Calculated properties

[an optimally tuned hybrid with spin-orbit coupling] MgZn3Te4 (space group I-42m): calculated electronic band gap = 2.67 eV; vs measured: MgZn3Te4 (alloy, F-43m): band gap 2.4 eV (UV-vis-NIR transmittance)
[HSE] tetragonal Ba2PbTiO6 (space group P4/mmm): volume per atom = 14.1 Å^3/atom
[PBEsol+DMFT at 600 K with a fixed double counting] α-manganese arsenide: smaller of the magnetic-ion shares of the valence and conduction band edge states in DMFT, taken as 0 when no gap exists or a wide band sets it = 0.0 %, average long-lived magnetic moment of the Mn atoms from DMFT = 3.2 μ_B
[GGA-PBE] triclinic AgTa2F12 (space group P-1): ΔEf = -2.83 eV/atom